## Li2O in Fm-3m
WC results
remark: without LO-TO splitting
highest zone-center phonon: 530 cm-1
experiment: highest zone-centre phonon 520 cm⁻¹ (antifluorite, powder, Raman spectroscopy)

## rock-salt NbC in Fm-3m, +2.4% biaxial strain in the (001) plane, other dimensions held
PET-MAD-S 1.6 (machine-learned potential) results
remark: without LO-TO splitting
highest zone-center phonon: 457 cm-1
experiment: unstrained NbC (Fm-3m): zone-centre TO phonon 567 cm⁻¹ (zone-centre optical mode, TO and LO not distinguished)

## BaPbSn₂O₆ in Cm
DFT (PBEsol) results
remark: doubtful: it relaxed to a cell whose proportions differ from the given one's by over 8%; without LO-TO splitting
highest zone-center phonon: 690 cm-1

## Ga₂AlN₂Sb in P3m1
MACE-MPA-0 (machine-learned potential) results
remark: without LO-TO splitting
highest zone-center phonon: 579 cm-1

## Ca₂ZrVS₆ in P3̄m1
SevenNet-l3i5 (machine-learned potential) results
remark: without LO-TO splitting
highest zone-center phonon: 390 cm-1

## HfN in P6₃/mmc, -3% biaxial strain in the (0001) plane
DFT (PBE) results
remark: without LO-TO splitting
highest zone-center phonon: 646 cm-1

## cubic K₃Sb in Fm3̄m, at 1.5 GPa
MACE-MPA-0 (machine-learned potential) results
remark: without LO-TO splitting
highest zone-center phonon: 142 cm-1

## SnGeTi4O12 in C2
rigid-ion Morse (force field) results
remark: doubtful; without LO-TO splitting
highest zone-center phonon: 979 cm-1

## wurtzite InSb in P6₃mc, -1.6% biaxial strain in the (0001) plane
MACE-MPA-0+D3(BJ) (machine-learned potential) results
remark: without LO-TO splitting
highest zone-center phonon: 187 cm-1
experiment: unstrained InSb (zinc blende, F-43m): highest zone-centre phonon 180 cm⁻¹ (Raman spectroscopy)

## InGaSSe in P6̄m2, -3% uniaxial strain along [0001], other dimensions held
PBE+D3(BJ) results
remark: without LO-TO splitting
highest zone-center phonon: 320 cm-1

## WMoO₆ in Pmm2
PET-MAD-S 1.6 (machine-learned potential) results
remark: without LO-TO splitting
highest zone-center phonon: 948 cm-1

## Mg₄Sn₂SiGeO₁₂ in R3
MACE-MPA-0 (machine-learned potential) results
remark: without LO-TO splitting
highest zone-center phonon: 727 cm-1

## CdZn₃O₄ in P4̄3m
DFT (PBEsol) results
remark: without LO-TO splitting
highest zone-center phonon: 511 cm-1

## rock-salt AgCl in Fm-3m
revPBE results
remark: without LO-TO splitting
highest zone-center phonon: 72 cm-1
experiment: highest zone-centre phonon 105 cm⁻¹ (290 K, far-infrared reflection)

## Cs₂CuScCl₆ in P3̄m1, on the lattice of Cs2CuAlCl6
DFT (PBEsol) results
remark: without LO-TO splitting
highest zone-center phonon: 308 cm-1

## rock-salt PbSe in Fm-3m, -2% biaxial strain in the (111) plane
PET-OMAD-S (machine-learned potential) results
remark: without LO-TO splitting
highest zone-center phonon: 61 cm-1
experiment: unstrained PbSe (rock-salt, Fm-3m): zone-centre TO phonon 5.5 meV

## PtCoPd in I4mm
EAM (force field) results
remark: without LO-TO splitting
highest zone-center phonon: 243 cm-1

## rutile TiO2 in P42/mnm, -2.4% uniaxial strain along [001], other dimensions held
DFT (PBE) results
remark: without LO-TO splitting
highest zone-center phonon: 793 cm-1
experiment: unstrained TiO2 (rutile, P42/mnm): highest zone-centre phonon 826 cm⁻¹ (Raman-active B2g mode)

## chalcopyrite MgSiAs2 in I-42d
DFT (PBEsol) results
remark: without LO-TO splitting
highest zone-center phonon: 389 cm-1

## HgAs₂O₆ in P3̄1m, +0.75% biaxial strain in the (0001) plane
PET-OMat-S (machine-learned potential) results
remark: without LO-TO splitting
highest zone-center phonon: 685 cm-1

## InGaAlSb₃ in P3m1
DFT (PBEsol) results
remark: without LO-TO splitting
highest zone-center phonon: 313 cm-1

## LaAu₂ in P6/mmm
AM05 results
remark: without LO-TO splitting
highest zone-center phonon: 133 cm-1

## Sb2O3 in P-3m1
DFT (PBEsol) results
remark: without LO-TO splitting
highest zone-center phonon: 446 cm-1
experiment: Sb2O3 (Pccn): highest zone-centre phonon 683 cm⁻¹ (by Raman scattering)

## CdZnSe2 in R3m, on the lattice of CdZnS2
DFT (PBEsol) results
remark: without LO-TO splitting
highest zone-center phonon: 264 cm-1